DFT results

PET-MAD-S 1.6 (machine-learned potential) predicts that ordered In0.5Al0.5P0.5As0.5 (R3m, No. 160) (+1% (10-10) biaxial strain) has a mean atomic volume of 24.6 Å³ per atom.
PBE+D3(BJ) predicts that 1T'-tantalum(IV) telluride (C2/m, No. 12) (+0.8% (001) biaxial strain) has a mean atomic volume of 25.5 Å³ per atom. Experimentally, unstrained TaTe2 (C2/m) has a volume of 26.32 Å³/atom (diffraction).
DFT-PBEsol predicts that ScYGa2N4 (Pm, No. 6) has a mean atomic volume of 13.4 Å³ per atom.
DFT-PBEsol predicts that KYCu2O4 (Amm2, No. 38) has a mean atomic volume of 13.2 Å³ per atom.
DFT-r2SCAN gives zirconium silicon selenide (ZrSiSe) (P4/nmm, No. 129) a mean atomic volume of 18.9 Å³ per atom. As measured, it has a volume of 18.30 Å³/atom (diffraction).
EAM (force field) gives WRe7 (Pmmm) (-1.5% uniaxial strain along [100]) a mean atomic volume of 14.8 Å³ per atom.
MACE-MPA-0 (machine-learned potential) predicts that VSi3C4 (P3m1, No. 156) has a mean atomic volume of 10.9 Å³ per atom.
CHGNet 0.3.0 (machine-learned potential) predicts that chalcopyrite AgGaSe2 (I-42d) (-1.2% biaxial strain in the (001) plane) has a mean atomic volume of 25.8 Å³ per atom. When unstrained AgGaSe2 (I-42d) is measured, the volume is 24.42 Å³/atom (diffraction).
DFT-PBE gives La2YLuO6 (P3m1) (+1% uniaxial strain along [11-20]) a mean atomic volume of 14.9 Å³ per atom.
rVV10 predicts that anatase-type tin(IV) oxide has a mean atomic volume of 14.4 Å³ per atom. In the lab, SnO2 (P42/mnm) shows a volume of 11.92 Å³/atom (diffraction).
PET-OMAD-S (machine-learned potential) predicts that CoNiSi4 (R-3m, No. 166) (-1.6% (11-20) biaxial strain) has a mean atomic volume of 12.5 Å³ per atom.
DFT-PBE predicts that In3Na5O4 (P2) has a mean atomic volume of 19.6 Å³ per atom.
PBE+D3(BJ) gives AlAs (Pa-3) a mean atomic volume of 20.9 Å³ per atom. In experiments on AlAs (F-43m), the volume is 22.67 Å³/atom (diffraction).
SCAN predicts that body-centered cubic columbium has a mean atomic volume of 17.8 Å³ per atom. When Nb (Im-3m) is measured, the volume is 18.07 Å³/atom (diffraction).
PET-OMAD-S (machine-learned potential) predicts that La4InSnSi4 (P4/m, No. 83) (under 1.5 GPa pressure) has a mean atomic volume of 23.6 Å³ per atom.
DFT-PBE gives ordered Sr0.5Ca0.5O (R-3m, No. 166) (under 2 GPa pressure) a mean atomic volume of 15.5 Å³ per atom.
DFT-r2SCAN gives pyrite-type platinum diarsenide a mean atomic volume of 18.1 Å³ per atom. In experiments on it, the volume is 17.70 Å³/atom (diffraction).
DFT (LDA) gives Ge2SbPO (Cm) (-1.5% biaxial strain in the (100) plane) a mean atomic volume of 20.6 Å³ per atom.
DFT-PBEsol gives Al6PAs2Sb3 (Pm) a mean atomic volume of 25.4 Å³ per atom.
DFT-PBEsol predicts that Y3TiO6 (P-62m, No. 189) (+0.75% (0001) biaxial strain) has a mean atomic volume of 16.9 Å³ per atom.
PET-OMat-S (machine-learned potential) predicts that ordered Sc0.5In0.5N (R-3m, No. 166) (+2% (11-20) biaxial strain) has a mean atomic volume of 12.6 Å³ per atom.
r2SCAN+D3(BJ)-ATM+SOC predicts that cubic perovskite sodium metatantalate (under 8 GPa pressure) has a mean atomic volume of 11.8 Å³ per atom. Measurements on NaTaO3 (Pm-3m) at ambient pressure find a volume of 12.15 Å³/atom (diffraction).
PET-OMat-S (machine-learned potential) predicts that WMoAl10 (P312) (-0.75% uniaxial strain along [1-100]) has a mean atomic volume of 15.3 Å³ per atom.
DFT-PBEsol predicts that Al2CS (R-3m, No. 166) has a mean atomic volume of 12.0 Å³ per atom.